With MACE-MPA-0+D3(BJ) (machine-learned potential), we obtain for HfZrMoTiO8 [P222] (-0.8% uniaxial strain along [010]) a strain energy of 0.651 meV per atom and a uniaxial stress (+ tensile, − compressive) of -2.437 GPa.

With WC, we obtain for GeC2N4 [Pn-3m] an E_form of 0.33 eV per atom.

Calculations on Al2CS [I-42d] with DFT (LDA) yield an E_form of -0.64 eV per atom.

With r2SCAN+rVV10, we obtain for VSn3S4Te4 [P3m1] a V/N of 26.3 A^3/atom.

With DFT-PBEsol, we obtain for Mg4Pt2GaSn [P-6m2] (+0.5% uniaxial strain along [1-100]) an electronic DOS in a window of about ±0.2 eV centered on the Fermi energy of 0.185 states/eV per atom, a strain energy of 0.140 meV per atom and a uniaxial stress (+ tensile, − compressive) of 0.501 GPa.

Calculations on Hg3SSe2 [P3m1] with CAM-B3LYP yield a theoretical min. direct gap of 2.236 eV.

With DFT-r2SCAN, we obtain for Be3Hg3SeTe5 [P3m1] (-1% uniaxial strain along [0001]) a V/N of 27.7 A^3/atom.

Calculations on NaAlSiS4 [I-4] with DFT-PBEsol (remark: doubtful) yield a hole conductivity effective mass (directional harmonic mean) of 1.660 mₑ.

With DFT-r2SCAN, we obtain for TiMo4Al [C2/m] (+0.75% uniaxial strain along [001]) a maximum distance from Mo to its first-shell neighbors of 3.261 angstrom and an average Poisson strain of -0.216 %.

With rev-vdW-DF2, we obtain for SnBr3 [R-3] a theoretical min. direct gap of 1.953 eV.

Measurements on NbCr2 (Fd-3m) at ambient pressure find a volume of 14.13 Å³/atom (diffraction). With PET-OMAD-S (machine-learned potential), we obtain for C15 NbCr2 (under 3 GPa pressure) a V/N of 13.3 A^3/atom.

With r2SCAN+D3(BJ), we obtain for C16H22Br6F2N2Sn [P-1] (remark: doubtful: two programs disagree under rVV10) a hole conductivity effective mass (directional harmonic mean) of 4.516 mₑ.

With DFT-PBEsol, we obtain for Al2SSeTe [P1] (P1 atomic arrangement with 52% mixed pairs) (remark: doubtful: it relaxed to a cell whose proportions differ from the given one's by over 8%) an onset of the high-absorption region (α ≥ 10/μm) of 2.908 eV, an optical reflectivity at a wavelength of 589 nm of 25.78 %, a RI at 589 nm of 3.062, an extinction coefficient κ (λ = 589 nm) of 0.048, a RI at 193 nm of 1.841 and an extinction coefficient κ (λ = 193 nm) of 2.212.

With DFT-r2SCAN, we obtain for MnNi3Al2 [P-3m1] an E_form of -0.57 eV per atom.

With DFT-PBEsol, we obtain for cubic double perovskite Sr2AlTaO6 (+1.5% isotropic strain within the (110) plane) a V/N of 12.0 A^3/atom.

With DFT-r2SCAN, we obtain for Sr2La2CoW2O12 [R-3m] a net magnetic moment μ of 0.16 μ_B/atom.

Calculations on SnPbMg2Se2Te2 [P3m1] (-2% isotropic strain within the (0001) plane) with DFT-r2SCAN yield a V/N of 31.2 A^3/atom.

With DFT-r2SCAN, we obtain for IrWO4 [I41md] ([100] axis strained uniaxially by +0.8%) a V/N of 11.2 A^3/atom.

As measured, KLuS2 (R-3m) has a volume of 24.61 Å³/atom (301 K, diffraction). Calculations on KLuS2 [P63/mmc] with DFT-HSE06 yield a V/N of 25.0 A^3/atom.

Calculations on CaLaIrZn [Amm2] (-2.25% uniaxial strain along [001]) with DFT-r2SCAN yield a maximum distance from Ca to its first-shell neighbors of 3.197 angstrom and an average Poisson strain of 0.636 %.

Calculations on CaTiN2 [I41/amd] with r2SCAN+SOC (remark: doubtful: it includes the strain energy of another functional's geometry) yield an E_form of -1.43 eV per atom.

Calculations on NbZr2TiN2 [Amm2] with mBEEF yield an electronic DOS in a window of about ±0.2 eV centered on the Fermi energy of 0.441 states/eV per atom.

Calculations on In5SbAs4 [I4/mmm] (under 2 GPa pressure) with DFT-HSE06 yield a theoretical band gap of 0.00 eV.

With DFT-PBEsol, we obtain for FeTlAl [I4mm] (remark: doubtful) a spin-orbit-induced magnetic anisotropy energy (positive for an easy axis) of 0.096 meV per atom.

With HSE12+SOC, we obtain for Fr3RbAg4 [Pmmm] a theoretical band gap of 0.00 eV.

With PET-MAD-S 1.6 (machine-learned potential), we obtain for orthorhombic Ti3Sn ([100], [010] shear strain component = +3.38%) (remark: doubtful: this method may have relaxed the cell to another structure than the given one) a strain energy of 0.124 meV per atom and a shear stress τ of -0.031 GPa.

With DFT-PBEsol, we obtain for Rb2TeCl4Br2 [I4/mmm] a V/N of 30.8 A^3/atom.

Calculations on AgAlSTe [P1] (P1 atomic arrangement with 58% mixed pairs) with DFT-r2SCAN yield an E_form of -0.64 eV per atom.

Calculations on LaYScAlO6 [R3] (-0.8% biaxial strain in the (0001) plane) with DFT-r2SCAN yield a theoretical min. direct gap of 5.323 eV.

Calculations on InBiSe2 [R3m] (+1% uniaxial strain along [1-100]) with rVV10 (remark: doubtful: the gap is so narrow that the bands may be inverted) yield a hole conductivity effective mass (directional harmonic mean) of 0.124 mₑ.

Calculations on C12H12Cl4N2Pt [P-1] with rev-vdW-DF2 (remark: doubtful: it includes the strain energy of another functional's geometry) yield an E_form of -0.18 eV per atom.

With DFT-HSE06, we obtain for NbRuIr2 [P4/mmm] an electronic DOS in a window of about ±0.2 eV centered on the Fermi energy of 0.385 states/eV per atom and a ⟨v_F⟩ of 7.698 10⁵ m/s.